PET-MAD-S 1.6 (machine-learned potential) run on Hg2MgSe2Te [Immm] finished: wavenumber of the lowest-lying optical phonon at the Brillouin zone centre (negative if imaginary) = 24.78 1/cm
PET-OMAD-S (machine-learned potential) run on L12 Pt3Sn [Pm-3m, cubic] (remark: without LO-TO splitting) finished: highest Γ-point phonon frequency = 171 1/cm
PBEsol run on WCoAl2 [P4/mmm, tetragonal] finished: wavenumber of the lowest-lying optical phonon at the Brillouin zone centre (negative if imaginary) = 118.3 1/cm
PBE run on Ba3Pb3P4S16 [C2/m, monoclinic] finished: conduction-band effective mass = 0.60 mₑ
PET-OMat-S (machine-learned potential) run on Fe5NiO8 [R-3m, rhombohedral], +1% (0001) biaxial strain (remark: not the ground state) finished: strain-induced change in total energy = 1.890 meV per atom, direction-averaged in-plane stress σ_ip (positive for tension) = 2.812 GPa
PBE run on Y2TaNbO8 [C2, monoclinic] finished: hole effective mass (harmonic mean over directions) = 1.861 mₑ
mBJ run on beta-quartz GeO2 [P6222] finished: conduction-band effective mass = 0.47 mₑ
r2SCAN run on Ni2In3 [P-3m1, trigonal] finished: D(E) averaged from about 0.2 eV below to about 0.2 eV above E_F = 0.302 states/eV per atom
r2SCAN run on GaAl3Sb2As2 [Pm], +1% uniaxial strain along [010] finished: longest As bond length in the first coordination shell = 2.518 Å, average strain perpendicular to the loading direction = -0.231 %
HSE06@PBE run on ordered Ge0.25Si0.75O2 [C2/m, monoclinic] finished: calculated band gap = 5.9 eV
PBE run on Ta [Im-3m, cubic] finished: volume = 18 Å³/atom; vs experimental value: volume = 18.06 Å³/atom (diffraction)
PBE run on SnGe5 [C2/m, monoclinic], biaxially strained by +1% in the (001) plane, cell otherwise fixed finished: calculated band gap = 0.0 eV